cubic ScPtPdIn (space group F-43m, no. 216), -3.6% (111) biaxial strain; PBEsol+DMFT; max. long-lived d moment (PM state): 0.018 μ_B; highest instantaneous on-site magnetic moment of the d electrons: 0.703 μ_B; mass enhancement m*/m: 1.006
tetragonal Cr2Ga (space group I4/mmm, no. 139); HSE06; volume per atom: 12.2 Å^3/atom
rhombohedral Ga2Al2As3Sb (space group R3m, no. 160); HSE06; calculated Eg^dir: 0.722 eV; hole effective mass (harmonic mean over directions): 0.180 m₀
orthorhombic Zr2Ag3Ge (space group Pmm2, no. 25); LDA (VWN); average DOS within approximately ±0.2 eV of the Fermi level: 0.431 states/eV per atom
monoclinic ordered AlSb0.25As0.75 (space group P21, no. 4); r2SCAN+D4; formation energy: -0.34 eV/atom
VP2 (space group C2/m), +1.6% uniaxial strain along [001]; PBEsol; average DOS within approximately ±0.2 eV of the Fermi level: 0.202 states/eV per atom; elastic strain energy: 3.450 meV atom⁻¹; axial stress under uniaxial loading (tensile positive): 5.059 GPa
cubic Fe2CoGa (space group F-43m, no. 216); HSE06; volume per atom: 12.7 Å^3/atom; vs measured: Fe2CoGa (Fm-3m): volume = 11.99 Å³/atom (diffraction)
rhombohedral Cs2AuCl (space group R-3m, no. 166); SevenNet-0 (machine-learned potential); minimum optical phonon frequency ω_min at the Γ point (imaginary modes negative): 33.02 cm⁻¹
triclinic K4NiSb2S8 (space group P-1, no. 2), cell parameters taken from K4NiP2S8; r2SCAN; minimum optical phonon frequency ω_min at the Γ point (imaginary modes negative): 41.33 cm⁻¹
monoclinic ordered Mg0.25Cd0.75S (space group C2/m, no. 12); PBEsol; formation energy: -0.78 eV/atom
Mg2NiAu (space group Fm-3m); MS2; volume per atom: 15.4 Å^3/atom
monoclinic Si2GeC (space group Cm, no. 8); HSE06; average DOS within approximately ±0.2 eV of the Fermi level: 0.256 states/eV per atom; mean Fermi speed: 9.509 10⁵ m/s
monoclinic Y6Si3Te2S (space group C2/m, no. 12); PBEsol; incompressibility: 75 GPa
rhombohedral ordered Cs0.5K0.5Br (space group R-3m, no. 166), at a pressure of 3 GPa; LDA; volume per atom: 33.7 Å^3/atom
tetragonal AgAuCdSiS4 (space group I-4, no. 82); HSE06; formation energy: -0.47 eV/atom
tetragonal Zr2Nb2Pd (space group I4/mmm, no. 139); BLYP; formation energy: -0.33 eV/atom